DFT results

compound; symmetry; system; experimental value; theory; remark; result
CsPbI2Br perovskite; #123; -; -; RPBE; doubtful: it includes the strain energy of another functional's geometry; formation energy -1.15 eV/atom
trigonal LaY2TiO6; #156; -; -; GGA-PBEsol; -; net magnetic moment 0.10 μB/atom
tetragonal Ni4FePt3; #139; -; -; GGA-PBEsol; -; "lattice constant a 5.281 Å; lattice constant c 7.146 Å; density 14.60 g/cm³; mean distance to the nearest neighbour 2.584 Å"
M'-YTaO4; #13; -0.8% biaxial strain in the (001) plane; unstrained YTaO4 (C2/c): band gap 5.0 eV (transmittance); GGA-PBEsol; -; calculated smallest direct gap 4.516 eV